First-principles data

Experiment gives unstrained In (I4/mmm) a plasma energy of 10.9 eV (unrestricted Drude plus two-Lorentz fit).
Q: What does LDA give for In (space group I4/mmm) (-1% uniaxial strain along [001])?
A: The electronic density of states near the Fermi level (within about 0.2 eV) is 0.442 states/eV per atom, the average vF is 14.78 10⁵ m/s, the polarization-averaged intraband plasma energy is 10.31 eV, the unscreened plasma energy in the basal plane is 10.23 eV, the unscreened plasma frequency along c is 10.47 eV and the orientationally averaged ρλ figure of merit is 7.331 10⁻¹⁶ Ω m².

Q: What does HSE06 give for Ta4CN (space group P-3m1)?
A: The electronic density of states near the Fermi level (within about 0.2 eV) is 0.295 states/eV per atom, the VRH shear modulus G is 145.2 GPa, the VRH Young's modulus is 372.9 GPa, the C11 is 490.1 GPa, the C12 is 166.1 GPa and the C13 is 193.3 GPa.